DFT (r2SCAN) gives AlBaSi [P6̄m2] a V/N of 27.8 Å^3/atom. DFT (LDA) predicts that a sheet of Ga₃S₂Te has an E_vac − E_CBM of 4.10 eV. DFT (LDA) predicts that Ba₂Ge₅Sn [Amm2] has a mean density of states in a window of roughly ±0.4 eV centred on E_F of 0.340 states/eV per atom and an E_mix (ref. BaSn₃ and BaGe₃, both P63/mmc) of 22.51 meV atom⁻¹. DFT (r2SCAN) predicts that a N_O center (site 6 of 10) in O₁₀Ta₃V [Pm] (10% N) has a b-axis lattice constant of 3.788 Å, a c of 12.77 Å and an average distance from the dopant site to its 2 nearest neighbors of 1.987 Å. DFT (PBEsol) gives a P_Te center (site 5 of 6) in a sheet of InSb₃Te₆ (16.7% P) (remark: doubtful) a WF of 5.11 eV. DFT (PBE) predicts that ferrous chloride(100) surface [P4₂/mnm] (5.9 Å film) (remark: not the ground state) has a spin polarization near E_F of -100 % and a largest atomic spin magnetic moment of 3.400 Bohr magnetons. DFT (PBEsol) predicts that a neutral Sc vacancy in ScCu3Se3 [R-3] (28-atom cell) has an average outward movement of the atoms coordinating the defect site of -0.064 Å and a largest host-atom relaxation distance of 0.161 Å. PET-OMAD-S (machine-learned potential) gives CN₃NbTaW₂ [P4mm] an E_mix (ref. TaNb₃CN₃ and TaW₃CN₃, both P4mm) of 46.24 meV atom⁻¹. PBE+D3(BJ) gives a sheet of CdBrI [P3m1] (1 layer) a cleavage energy of 0.21 J/m^2. r²SCAN+D3(BJ)-ATM gives GeN₂OSi(001) surface [P2₁] (9.6 Å film) a theoretical minimum direct energy gap of 3.438 eV. DFT (r2SCAN) predicts that KSb₂(010) surface [C2/m] (8.4 Å film) has an IP of 4.00 eV. rev-vdW-DF2 predicts that a neutral Mo_Te center (site 1 of 2) in Mo₄S₅SeTe₂ [P3m1] (36-atom cell, from the pure elements) has a formation energy E_f of 3.01 eV. PET-OMat-S (machine-learned potential) gives a neutral V_Sb center (site 2 of 2) in In₄PSb₃ [Pmm2] (32-atom cell, from the pure elements) a formation energy E_f of 1.87 eV. PBE+D3(BJ) predicts that a sheet of NbMoS4 [Cm] (1 layer) has a ΔE_f of -0.97 eV per atom. DFT (PBEsol) gives the (100) surface of perovskite MgGeO3 [Pnma] (10.3 Å film) a theoretical bandgap energy of 2.11 eV. In experiments on bulk MgGeO3 (Pbca), the optical gap is 5.68 eV (polycrystal, 295 K, diffuse reflectance). DFT (LDA) predicts that Br₈HfZr [P2] (remark: doubtful) has an electron effective mass of 4.33 m0. hybrid DFT (HSE06) predicts that Ga2AlN3 [P3m1] has a theoretical minimum direct energy gap of 3.412 eV. Experimentally, Ga2AlN3 (alloy, P63mc) has a band gap of 4.09 eV (film, photoluminescence peak). DFT (PBE) predicts that Cu substituting for Pt in PtPdGeSi [P21/m] (25% Cu) has a mean density of states in a window of roughly ±0.4 eV centred on E_F of 0.302 states/eV per atom. DFT (PBE) gives C₂Si₃Sn [P3m1] a c33 of 281.1 GPa and a c44 of 45.00 GPa. HSE06@PBE predicts that B1 aluminum nitride(001) surface (6.1 Å film) has a theoretical bandgap energy of 4.35 eV. Experiment gives bulk AlN (adamantine, P63mc) a band gap of 6.2 eV (300 K). DFT (r2SCAN) gives a neutral Ag_Sn center in AgLi₂Sn [Fm3̄m] (32-atom cell) a mean density of states in a window of roughly ±0.4 eV centred on E_F of 0.287 states/eV per atom. HSE06@PBE predicts that HZO(110) surface [I4₁/a] (5.4 Å film) has a theoretical bandgap energy of 4.76 eV. DFT (PBE) gives CoKO₂ [I4̄] a lattice parameter along the a axis of 5.764 Å and a c of 7.278 Å. DFT (PBE) predicts that zinc-blende GeSn(110) surface (6.6 Å film, hydrogen-capped) has an IP of 4.66 eV.